{"compound": "filled skutterudite Fe₄PrP₁₂", "method": "PBE", "volume [Å³/atom]": 14, "observed": "volume 14.03 Å³/atom (diffraction)"}